First-principles data

With LDA, we obtain for W₂SeTe₃ [C2/m, no. 12] a bulk modulus B of 55 GPa.
With PET-OMat-S (machine-learned potential), we obtain for Ti₂V₂Si₃Sn [Pm, no. 6] a bulk modulus B of 136 GPa.
With MACE-MPA-0 (machine-learned potential), we obtain for MgHg₂STe₂ [P3m1, no. 156] a bulk modulus B of 38 GPa.
With PET-OMat-S (machine-learned potential), we obtain for fcc Sc a bulk modulus B of 49 GPa. Experimentally, Sc (hcp, P63/mmc) has a bulk modulus of 58.4 GPa (298 K).
With MACE-MPA-0 (machine-learned potential), we obtain for NbZrWN₃ [I4mm, no. 107] a bulk modulus B of 335 GPa.
With MACE-MPA-0+D3(BJ) (machine-learned potential), we obtain for AgSO₃ [P2₁/m, no. 11] a bulk modulus B of 48 GPa.
With SevenNet-l3i5 (machine-learned potential), we obtain for TaNb₂CO₂ [Cm, no. 8] a bulk modulus B of 197 GPa.
Calculations on Hf₃Si₃N₈ [R3, no. 146] with MACE-MPA-0+D3(BJ) (machine-learned potential) yield a bulk modulus B of 169 GPa.
Calculations on Cd₅HgS₂Se₄ [P3m1, no. 156] with PET-OMat-S (machine-learned potential) yield a bulk modulus B of 46 GPa.
Calculations on ZrSiTe [P4/nmm, no. 129] with PBEsol yield a bulk modulus B of 74 GPa. As measured, ZrSiTe (P4/nmm) has a bulk modulus of 40.9 GPa (single crystal, high-pressure single-crystal X-ray diffraction).
Calculations on CoNi₂Cu₂ [R3m, no. 160] with SevenNet-l3i5 (machine-learned potential) yield a bulk modulus B of 203 GPa.
With PBEsol, we obtain for LiCu₂ [P3̄m1, no. 164] a bulk modulus B of 92 GPa.
With MACE-MPA-0 (machine-learned potential), we obtain for Mg2LaSbO6 [R-3] a bulk modulus B of 133 GPa.
With PBE, we obtain for Ga₂LuAlO₆ [R3, no. 146] a bulk modulus B of 174 GPa.
Calculations on Al₂SbAs [P4̄m2, no. 115] with PBEsol yield a bulk modulus B of 62 GPa.
With PET-OMat-S (machine-learned potential), we obtain for ZrSiC₂ [P3m1, no. 156] a bulk modulus B of 155 GPa.
With PET-OMAD-S (machine-learned potential), we obtain for La₂AuAgAl₆ [P4mm, no. 99] a bulk modulus B of 79 GPa.
With PET-OMat-S (machine-learned potential), we obtain for TaW₄ [Fmmm, no. 69] a bulk modulus B of 272 GPa.
Calculations on GeSi₃O₈ [C2/m, no. 12] with r2SCAN yield a bulk modulus B of 296 GPa.
With GFN1-xTB (tight binding), we obtain for NbW2ReS8 [Pmm2] (remark: doubtful: it relaxed to a cell whose proportions differ from the given one's by over 8%) a bulk modulus B of 59 GPa.
With PBEsol, we obtain for La2ScAlO6 [P4/mmm] a bulk modulus B of 187 GPa.
Calculations on α-Co [P6₃/mmc, no. 194] with PBEsol yield a bulk modulus B of 243 GPa. In the lab, Co (P63/mmc) shows a bulk modulus of 191.4 GPa (isothermal).
Calculations on B2 YAg with MACE-MPA-0 (machine-learned potential) yield a bulk modulus B of 62 GPa. Experimentally, YAg (Pm-3m) has a bulk modulus of 70.1 GPa (single crystal, from measured single-crystal elastic constants).
With PBEsol, we obtain for ZnCd₂S₂Se [P3m1, no. 156] a bulk modulus B of 63 GPa.
Calculations on In5Ga3P3Sb5 [Pm] with PET-OMAD-S (machine-learned potential) yield a bulk modulus B of 51 GPa.
With rVV10, we obtain for In₂TeSe [R3m, no. 160] a bulk modulus B of 26 GPa.
Calculations on Ti₂SnSiO₈ [Pmmm, no. 47] with PBEsol yield a bulk modulus B of 227 GPa.
With GFN1-xTB (tight binding), we obtain for Ag [Fm-3m] a bulk modulus B of 113 GPa. In experiments on it, the bulk modulus is 103.8 GPa (300 K, adiabatic).
Calculations on W₂Mo₂Se₇Te [Pm, no. 6] with GFN1-xTB (tight binding) (remark: doubtful: it relaxed to a cell whose proportions differ from the given one's by over 8%) yield a bulk modulus B of 55 GPa.
Calculations on HfNiGe2 [Pmc21] with PBE yield a bulk modulus B of 109 GPa.
Calculations on CoMo [Pm-3m] with EAM (force field) (remark: not the ground state) yield a bulk modulus B of 186 GPa.
Calculations on In₂PSb [P3m1, no. 156] with PET-OMAD-S (machine-learned potential) yield a bulk modulus B of 50 GPa.